DFT results

| formula | symmetry | expt. | functional | remark | polycrystalline shear modulus G [GPa] | isotropic Young's modulus [GPa] | Poisson's ratio (polycrystalline average) | elastic modulus C11 [GPa] | elastic modulus C12 [GPa] | elastic modulus C13 [GPa] |
|---|---|---|---|---|---|---|---|---|---|---|
| cubic BAs | F-43m | shear modulus 128 GPa (cubic), Young's modulus 388 GPa (cubic, single crystal), Poisson's ratio 0.22 (cubic), C11 285 GPa (cubic, single crystal, 298 K), C12 76 GPa (single crystal, 295 K, picosecond interferometry) | optB86b-vdW | - | 126 | 288 | 0.142 | 269 | 66.4 | 66.4 |
| Li2B4O7 | I41cd | C11 126.7 GPa (single crystal), C12 1.1 GPa, C13 31.9 GPa | MS2 | - | 46.0 | 101 | 0.0966 | 133 | 0.8 | 24.8 |
| Ba2Cu4O8Y | Cmmm | - | optB86b-vdW | - | 45.6 | 121 | 0.328 | 259 | 80.0 | 110 |
| rock-salt SbY | Fm-3m | - | BLYP | - | 34.8 | 86.1 | 0.238 | 125 | 19.7 | 19.7 |
| FeCr2O4 | Fd-3m | shear modulus 104.9 GPa (chromite, spinel, single crystal, 298 K), C11 322 GPa (chromite, spinel, single crystal, 298 K), C12 143.7 GPa (chromite, single crystal, 298 K) | PBE0 | - | 69.2 | 186 | 0.343 | 258 | 167 | 167 |
| beta-GaLiO2 | - | - | r2SCAN0 | - | 53.8 | 137 | 0.272 | 193 | 76.2 | 59.8 |
| sillenite-type Bi12O20Ti | - | C11 112 GPa (295 K, piezoelectric resonance), C12 26 GPa (295 K, piezoelectric resonance) | r2SCAN meta-GGA | - | 31.7 | 81.1 | 0.279 | 127 | 28.5 | 28.5 |
| hübnerite (MnO4W) | - | - | r2SCAN+D3 | D3 may have made this false | 59.3 | 156 | 0.319 | 209 | 99.6 | 112 |
| body-centered orthorhombic BeH2 | - | - | DFT-LDA | - | 30.7 | 70.0 | 0.139 | 65.1 | 5.4 | 5.0 |
| Pt | - | shear modulus 60.8 GPa (fcc (A1)), Young's modulus 170 GPa (fcc, 293 K), Poisson's ratio 0.387 (polycrystal, 291 K, pure, cast), C11 347 GPa (cubic, single crystal, 298 K), C12 250.7 GPa (single crystal, 300 K) | AM05 | - | 65.7 | 183 | 0.395 | 360 | 256 | 256 |
| hcp Er | - | shear modulus 28.3 GPa (hcp, 300 K), Young's modulus 69.9 GPa (hcp, 300 K), Poisson's ratio 0.238 (derived from other measured elastic data), C11 84.1 GPa (single crystal), C12 29.29 GPa (hcp, 300 K), C13 22.7 GPa (hcp, single crystal, 298 K, adiabatic) | r2SCAN+D3 | - | 32.7 | 79.1 | 0.210 | 92.4 | 31.6 | 17.5 |
| monoclinic O2Zr | - | shear modulus 96 GPa (monoclinic, polycrystal, 298 K), Young's modulus 250 GPa (monoclinic), Poisson's ratio 0.3 (monoclinic, ceramic) | BLYP | - | 82.9 | 216 | 0.301 | 312 | 135 | 102 |
| powellite (CaMoO4) | - | shear modulus 39.9 GPa (powellite, single crystal, 298 K, isotropic average), Young's modulus 103 GPa, Poisson's ratio 0.29, C11 145 GPa (tetragonal 4/m, single crystal), C12 66.4 GPa (single crystal), C13 44.8 GPa (single crystal, 293 K) | vdW-DF3-opt2 | - | 39.1 | 101 | 0.297 | 148 | 65.1 | 49.6 |
| CdSb | Pbca | - | revPBE+D3 | - | 17.8 | 47.6 | 0.338 | 69.2 | 38.6 | 31.7 |
| IrAs3 | Im-3 | - | AM05 | - | 91.0 | 226 | 0.239 | 277 | 77.5 | 77.5 |
| normal spinel Fe2O4Zn | - | shear modulus 62.5 GPa (single crystal, Hill average of ultrasonic elastic constants of Watanabe et al.), C11 233.8 GPa (single crystal, 0 K, ultrasound velocity), C12 140.8 GPa (single crystal, ultrasonic) | BLYP | - | 58.0 | 153 | 0.322 | 195 | 118 | 118 |